First-principles data

1. CoCu2 (space group P-62m, No. 189): PET-OMat-S (machine-learned potential) C44 14.53 GPa, νH 0.379
2. B2 RuAl (space group Pm-3m): LDA C44 141.6 GPa, νH 0.281, longitudinal sound speed in the polycrystalline material 6.901 km/s, polycrystalline shear wave velocity 3.812 km/s, ΘD (elastic) 539.2 K [expt.: Poisson's ratio 0.28 (polycrystal, experimental column of Table 8)]
3. Zn2Ge (space group Fm-3m, No. 225): HSE06 C44 33.72 GPa, νH 0.328, longitudinal sound speed in the polycrystalline material 4.074 km/s, polycrystalline shear wave velocity 2.062 km/s, ΘD (elastic) 261.5 K
4. Ga7P2As4Sb (space group R3m, No. 160): PET-OMAD-S (machine-learned potential) C44 32.03 GPa, νH 0.265, estimated Vickers hardness (empirical correlation) 5.422 GPa, longitudinal sound speed in the polycrystalline material 4.704 km/s, polycrystalline shear wave velocity 2.659 km/s, ΘD (elastic) 311.0 K
5. chalcopyrite magnesium germanium diphosphide: r²SCAN C44 51.33 GPa, νH 0.288, longitudinal sound speed in the polycrystalline material 6.326 km/s, polycrystalline shear wave velocity 3.451 km/s, ΘD (elastic) 409.0 K
6. Mg2Sc2Cu3Zn (space group P-4m2, No. 115): PET-OMat-S (machine-learned potential) C44 49.90 GPa, νH 0.307, longitudinal sound speed in the polycrystalline material 4.900 km/s, polycrystalline shear wave velocity 2.588 km/s, ΘD (elastic) 337.2 K
7. KNaCu2Te2 (space group P-3m1, No. 164): MACE-MPA-0 (machine-learned potential) C44 8.77 GPa, νH 0.268, longitudinal sound speed in the polycrystalline material 3.336 km/s, polycrystalline shear wave velocity 1.877 km/s, ΘD (elastic) 206.1 K
8. Sc2N (space group R-3m, No. 166): PET-OMat-S (machine-learned potential) C44 27.69 GPa, νH 0.260, longitudinal sound speed in the polycrystalline material 6.786 km/s, polycrystalline shear wave velocity 3.864 km/s, ΘD (elastic) 505.8 K
9. Y3Al (space group Pm-3m, No. 221): r²SCAN C44 40.45 GPa, νH 0.225, longitudinal sound speed in the polycrystalline material 4.654 km/s, polycrystalline shear wave velocity 2.771 km/s, ΘD (elastic) 303.1 K
10. MgZnSeTe (space group R3m, No. 160): PET-OMAD-S (machine-learned potential) C44 13.70 GPa, νH 0.338, longitudinal sound speed in the polycrystalline material 3.923 km/s, polycrystalline shear wave velocity 1.943 km/s, ΘD (elastic) 215.7 K
11. Pb2MgSn2S5 (space group R-3m, No. 166): PET-OMat-S (machine-learned potential) C44 40.09 GPa, νH 0.294, longitudinal sound speed in the polycrystalline material 3.972 km/s, polycrystalline shear wave velocity 2.147 km/s, ΘD (elastic) 246.1 K
12. HfTiN2O (space group I4mm, No. 107): SevenNet-0 (machine-learned potential) C44 13.83 GPa, νH 0.415, longitudinal sound speed in the polycrystalline material 5.472 km/s, polycrystalline shear wave velocity 2.083 km/s, ΘD (elastic) 279.7 K
13. NbWCuAl3 (space group R3m, No. 160): PET-OMAD-S (machine-learned potential) C44 93.98 GPa, νH 0.247, longitudinal sound speed in the polycrystalline material 6.046 km/s, polycrystalline shear wave velocity 3.505 km/s, ΘD (elastic) 477.1 K
14. CaLaAuGa (space group F-43m, No. 216): HSEsol C44 34.80 GPa, νH 0.317, longitudinal sound speed in the polycrystalline material 3.545 km/s, polycrystalline shear wave velocity 1.835 km/s, ΘD (elastic) 209.1 K
15. LiCd2AlO4 (space group I-42m, No. 121): MACE-MPA-0 (machine-learned potential) C44 47.78 GPa, νH 0.328, longitudinal sound speed in the polycrystalline material 5.011 km/s, polycrystalline shear wave velocity 2.536 km/s, ΘD (elastic) 354.1 K
16. LaZrNi2Ge2 (space group P-3m1, No. 164): SevenNet-0 (machine-learned potential) C44 34.77 GPa, νH 0.356, longitudinal sound speed in the polycrystalline material 4.571 km/s, polycrystalline shear wave velocity 2.159 km/s, ΘD (elastic) 273.5 K